Calculated properties

Compound  Space group  System  Functional  Remark  Result  experiment
PbCa4Te5  I4/mmm, no. 139  (001) facet, 15.8-Å-thick slab  DFT-HSE06  -  ionization energy 4.60 eV  -
RhIr3  -  (111) thin film, ca. 9 Å thick  TM  -  work function 5.43 eV  -
Hf2MgC  R-3m, no. 166  C-site B (B(C)), 1/13 substitution  DFT-r2SCAN  doubtful  substitution energy 1.03 eV  -
YMn2GeSi  I4mm  (100) surface, 3.9 Å film  DFT-HSE06  doubtful: it includes the strain energy of another functional's geometry  surface energy 1.48 J/m2  -
PtTiS3Se  Cm, no. 8  -  rVV10  -  calculated widest gap near the Fermi level 0.201 eV; calculated gap between filled and empty levels 0.201 eV  -
ordered Ga0.75Al0.25BN2  Cm, no. 8  neutral N vacancy defect (Vac(N)) (site 5 of 6), cell size N_atoms = 32  Hartree-Fock  -  net spin moment of the cell 1 μB; largest spin moment on one atom 0.190 μB  -
Ta6Mo  I4/mmm  -  DFT-r2SCAN  -  lattice constant a 3.275 Å; lattice constant c 23.05 Å; density 15.88 g/cm³; mean distance to the nearest neighbour 2.824 Å; shortest distance between two atoms 2.792 Å  -
ordered InP0.125As0.875  R3m, no. 160  -  DFT-PBEsol  -  shear modulus (Hill average) 26.50 GPa; Young's modulus (Hill average) 68.83 GPa; elastic constant C11 97.97 GPa; elastic constant C12 39.43 GPa; elastic constant C13 33.24 GPa  -
Ti3La4O12  R-3, no. 148  Ti-site Mn (Mn(Ti)) (site 2 of 2), 1/6 substitution  r2SCAN+rVV10  -  calculated widest gap near the Fermi level 2.671 eV; calculated gap between filled and empty levels 2.671 eV  undoped Ti3La4O12 (R-3): band gap 3.9 eV (powder, diffuse reflectance)
LiHg2GaTe4  I-42m  -  PET-MAD-S 1.6 (machine-learned potential)  -  bulk modulus 33 GPa  -
Sc8Te  P-62m  (10-10) surface, 7.2 Å film  DFT (LDA)  -  density of states within about 0.2 eV of the Fermi level 1.688 states/eV per atom  -
chalcopyrite copper aluminium diselenide  I-42d, no. 122  Cu-site As (As(Cu)), dopant: As, 12.5%  DFT-HSE06  -  calculated widest gap near the Fermi level 1.655 eV; calculated gap between filled and empty levels 1.655 eV  undoped CuAlSe2 (chalcopyrite, I-42d): band gap 2.71 eV
CuAgScY  P4mm, no. 99  (110) facet, 7.2-Å-thick slab  PET-OMat-S (machine-learned potential)  -  surface energy 0.96 J/m2  -
Sr2CaBN3  P4/mmm  (110) surface, 5.2 Å film  DFT-HSE06  -  calculated smallest direct gap 1.827 eV  -
silver zinc phosphate  I-4, no. 82  (100) facet, 12.8-Å-thick slab  r2SCAN+rVV10  -  ionization energy 7.17 eV  -
Pd2MgAs  Pnma, no. 62  (001) facet, 5.6-Å-thick slab  DFT-r2SCAN  -  surface energy 1.03 J/m2  -